compound & space group & system & functional & remark & result & experiment \\
\hline
face-centered cubic Rh & - & - & PBE0 & - & B0 295 GPa & bulk modulus 271.96 GPa \\
Li2GeO3 & Cmc21 & on the r2SCAN structure & HSE & on the structure from r²SCAN, of the electrons alone, at long wavelengths & index of refraction (n) 1.67; birefringence 0.0324 & refractive index 1.73 (orthorhombic, at 589 nm) \\
hcp Re & P6₃/mmc & - & optB88-vdW & - & a-axis lattice constant 2.780 Å; c lattice constant 4.480 Å & a = 2.76, c = 4.458 Å (powder X-ray diffraction) \\
LiYbW₂O₈ & P2/c & - & GGA-PBE & - & calculated electronic band gap 0.00 eV & - \\
Cs₂ZnGe₃S₈ & P2₁/c & - & HSE & it relaxed far from the starting structure & a-axis lattice constant 7.379 Å; unit cell dimension b 17.098 Å; c lattice constant 15.828 Å; interaxial angle β 122.03 degrees & - \\
LaNi & Cmcm & - & HSEsol & - & E_form -0.29 eV/atom & formation enthalpy -49.6 kJ/mol (298 K, high temperature calorimetry) \\
HoFeO₃ & Pnma & on the r2SCAN+D3 structure & HSE & on the structure from r²SCAN+D3 & high-frequency dielectric constant ε∞ 4.97 & - \\
Ba₃Zr₂S₇ & P4₂/mnm & - & PBE0 & - & calculated electronic band gap 2.28 eV & band gap 1.28 eV (single crystal, 295 K, photoluminescence peak) \\
orthorhombic SnSe & Pnma & - & AM05 & - & a-axis lattice constant 11.446 Å; unit cell dimension b 4.146 Å; c lattice constant 4.428 Å & a = 4.19, b = 4.46, c = 11.57 Å (orthorhombic layered, on the paper's own axes) \\
bcc Mo & - & - & r2SCAN+D4 & - & elastic stiffness coefficient c33 503 GPa; elastic stiffness coefficient c44 108 GPa; elastic stiffness coefficient c66 108 GPa & C44 109.2 GPa (bcc, 298 K) \\
Be3Al2Si6O18 & P6/mcc & - & HSEsol & - & high-frequency dielectric constant ε∞ 2.40 & - \\
K3YF6 & P21/c & - & r2SCAN0 & without LO-TO splitting & highest-frequency Γ mode without LO–TO splitting 473 1/cm & - \\
FeCr2O4 & Fd-3m & - & vdW-DF3-opt2 & - & elastic stiffness coefficient c33 250 GPa; elastic stiffness coefficient c44 70.4 GPa; elastic stiffness coefficient c66 70.4 GPa & C44 116.7 GPa (chromite, single crystal, 298 K) \\
orthorhombic I & - & - & rVV10 & - & compressional wave velocity vp 2.38 km/s; transverse sound speed cT 1.34 km/s; Debye temperature (ΘD) 115 K & Debye temperature 109 K (calorimetric, low-temperature limit) \\
CsCl-type TlCl & - & - & MS2 & - & calculated electronic band gap 2.22 eV & band gap 3.2 eV (single crystal, luminescence excitation spectra) \\
cubic Cs₂AgBiCl₆ & - & - & rVV10 & - & a-axis lattice constant 10.818 Å & a = 10.793 Å (cubic double perovskite, single crystal, 298 K, single-crystal X-ray diffraction) \\
CaMgSi & Pnma & - & HSEsol & - & E_form -0.48 eV/atom & - \\
galaxite (MnAl₂O₄) & - & - & r²SCAN & - & energy required to separate the solid into free neutral atoms 6.04 eV/atom & - \\
BiMg₂VO₆ & Pnma & - & BLYP & - & average volume per atom 14.1 Å³/atom & - \\
wadeite-type K₂Si₄O₉ & - & - & r2SCANh & - & average volume per atom 12.0 Å³/atom & volume 12.00 Å³/atom (diffraction) \\
rock-salt RbBr & Fm3̄m & on the r2SCAN+rVV10 structure & an optimally tuned hybrid with spin-orbit coupling & - & calculated electronic band gap 7.69 eV & band gap 7.7 eV (single crystal) \\
Nb₅Ga₃ & I4/mcm & - & r2SCAN+D4 & - & a-axis lattice constant 10.298 Å; c lattice constant 5.042 Å & a = 10.306, c = 5.07 Å (W5Si3 type) \\
Na₂Be₄(B₂O₅)(BO₃)₂ & P1 & - & HSE06+D3 & - & a-axis lattice constant 8.786 Å; unit cell dimension b 12.608 Å; c lattice constant 15.134 Å; lattice angle α 89.99 degrees; interaxial angle β 89.99 degrees; unit cell angle ∠(a, b) 69.51 degrees & - \\
Hf₃Si₂ & P4/mbm & - & r2SCAN+D3 & - & E_form -0.88 eV/atom & - \\
NaCl-type TmAs & - & - & AM05 & - & average volume per atom 22.6 Å³/atom & volume 23.28 Å³/atom (diffraction) \\
scheelite-type KIO₄ & - & - & r2SCAN+rVV10 & - & a-axis lattice constant 5.682 Å; c lattice constant 12.311 Å & a = 5.75, c = 12.63 Å (tetragonal) \\
YAG (Y₃Al₅O₁₂) & Ia3̄d & - & MS2 & - & E_form -3.40 eV/atom & formation enthalpy -7177 kJ/mol (298 K, calorimetry) \\
B20 CoSi & - & - & GGA-PBE & - & E_form -0.60 eV/atom & formation enthalpy -100 kJ/mol (298 K) \\
BiPS4 & Ibca & - & rev-vdW-DF2 & - & E_form -0.33 eV/atom & - \\
chalcopyrite CdSnAs2 & I-42d & - & r2SCAN0 & - & calculated minimum vertical gap between the valence and conduction bands 1.09 eV & band gap 0.26 eV \\
Ca₃Fe₂Si₃O₁₂ garnet & - & - & vdW-DF-cx & - & average volume per atom 11.0 Å³/atom & volume 10.96 Å³/atom (diffraction) \\
CaMg2 & P63/mmc & - & BEEF-vdW, with its ensemble's spread & - & E_form -0.13 eV/atom & formation enthalpy -39.4 kJ/mol, or -0.136 eV per atom (by acid solution calorimetry) \\